According to HSE06, NiCoPt2O6 [R3] has a formation energy of -0.89 eV per atom.

At the r²SCAN+U level, KAg2FeV2O8 [P-3, trigonal] shows a volume of 13.5 Å³ per atom.

At the r²SCAN+rVV10 level, Sr3PBr3 [Pm-3m, cubic] shows a net magnetic moment of 0.00 μB per atom.

At the r²SCAN+U level, NaMnAsO4 [R-3, rhombohedral] shows a volume of 14.4 Å³ per atom. Experimentally, NaMnAsO4 (Pnma) has a volume of 12.76 Å³/atom (diffraction).

According to PBEsol+DMFT at 600 K, paramagnetic, CsNi3O6 [R-3] (double counting: following, kelvin: 600) has a paramagnet's gap by DMFT of 0.0 eV, a mass enhancement by DMFT of 1.5, an electronic heat capacity coefficient γ by DMFT, per formula unit of 31.2 mJ/(mol K²), a paramagnet's largest lasting local moment along one axis by DMFT of 0.5 μB and a largest instantaneous local moment along one axis by DMFT of 1.26 μB.

At the r²SCAN+rVV10 level, delafossite CuFeO2 shows a density of 5.61 g/cm³ and a cohesive energy of 4.93 eV/atom. As measured, CuFeO2 (R-3m) has a density of 5.503 g/cm³ (delafossite, calculated from lattice constants, X-ray cell).

At the r²SCAN linear response, mean field level, RbCoO2 [I-42d, tetragonal] (transition: Néel) shows a mean-field Néel temperature by linear response of 1199 K.

At the r2SCAN level, MnTiN [P4/nmm, tetragonal] shows a formation energy of -1.21 eV per atom.

According to r²SCANh, Dion–Jacobson layered perovskite CsLaNb2O7 has a net magnetic moment of 0.00 μB per atom.

According to r2SCAN, Sr2La2Fe4O11 [Amm2, orthorhombic] has a volume of 12.6 Å³ per atom.

At the PBE level, perovskite LaTiO3 [Pnma, orthorhombic] (NM calculation) shows a density of 6.24 g/cm³, a cohesive energy of 6.98 eV/atom and a states at Fermi level of 0.48 per eV per atom.

At the r²SCAN+rVV10 level, Mo2Cl3F3 [Cmcm] shows a largest atomic moment of 1.24 μB, a magnetisation of 0.00 T and a lead of parallel spins over the best other order of -263 meV per magnetic atom.

At the r²SCAN+rVV10 level, CdAs [P21/c, monoclinic] shows a volume of 24.9 Å³ per atom.

At the r2SCAN level, Th4Mn6Ge4C3 [C2/m, monoclinic] shows a density of 8.86 g/cm³, an energy above competing phases of 13 meV/atom, a cohesive energy of 5.33 eV/atom and a states at Fermi level of 0.28 per eV per atom.

According to r2SCAN, HfNiOs2 [P4/mmm, tetragonal] has a bulk modulus of 268 GPa.

At the r2SCAN level, Sr3WO6 [P21/c, monoclinic] shows a net magnetic moment of 0.00 μB per atom.